In2AlP2Sb in Imm2, (010) surface, 4.2 Å film by DFT (PBE) -> E_vac − E_VBM 4.48 eV
ordered In0.75Ga0.25Se0.75S0.25 in Cm, monoclinic by rev-vdW-DF2 -> electron effective mass m* 0.09 m_e
Ru9Rh in P-6m2, hexagonal, Pd(Ru) (site 4 of 5), 11.1% Pd substitution by DFT-LDA -> near-Fermi-level density of states (DOS, window half-width ≈ 0.4 eV) 0.892 states/eV per atom
sulvanite-type Cu3TaS4 in P-43m, cubic, Cl(S), 12.5% Cl substitution by DFT (PBEsol) (remark: doubtful: the moment doesn't fit the electron count, so bands are partly filled on this k-mesh) -> net spin magnetization integrated over the cell 0.724 μB, maximum local spin moment 0.263 μB
Cd6SeS5 in Cm by r2SCAN meta-GGA -> V/N 25.9 Å3/atom
r-BN in R3m by HSE06@PBE -> calculated smallest direct gap 6.153 eV [expt.: BN (hexagonal (h-BN), P63/mmc): smallest direct gap = 6.45 eV (film, doped, 300 K, photocurrent excitation spectroscopy)]
zinc-blende GaP in F-43m, (110) surface, 15.6 Å film by PBE0@PBE -> E_vac − E_VBM 6.08 eV [expt.: ionisation energy = 6.01 eV ((110) face)]
Fe3CoNi8 in Pmmm, Al substituting for Ni (site 2 of 5), 12.5% Al by DFT (PBE) (remark: doubtful) -> net spin magnetization integrated over the cell 13.47 μB